| compound | space group | case | theory | volume [Å³ per atom] | lab value |
|---|---|---|---|---|---|
| tetragonal SiGe₅ | No. 119 | at a pressure of 1.5 GPa | DFT (PBEsol) | 22.0 | - |
| hexagonal MoTaN₂ | No. 187 | at a pressure of 4 GPa | DFT (PBE) | 10.3 | - |
| GeSiO4 | Cmmm | - | rigid-ion Morse (force field) | 8.9 | - |
| YSnPI2 | P-6m2 | at 6 GPa | rVV10 | 34.4 | - |
| monoclinic ordered Ga₀.₅Sc₀.₅N | No. 8 | - | PET-OMAD-S (machine-learned potential) | 12.4 | - |
| rhombohedral TiLiC₂O₆ | No. 155 | - | PET-OMat-S (machine-learned potential) | 10.3 | - |
| L10 PtZn | P4/mmm | - | SevenNet-l3i5 (machine-learned potential) | 14.7 | volume = 14.40 Å³/atom (diffraction) |
| orthorhombic NiInBr₃ | No. 62 | - | DFT (PBEsol) | 24.6 | - |
| tetragonal CuCo₂ | No. 140 | at a pressure of 9 GPa | MEAM (force field) | 12.0 | - |
| rock-salt HfC | Fm-3m | at 3 GPa | RPBE | 12.6 | - |
| tetragonal RuNi | No. 123 | - | DFT (PBEsol) | 11.9 | - |
| tetragonal WSe₃ | No. 129 | - | DFT (LDA) | 31.5 | - |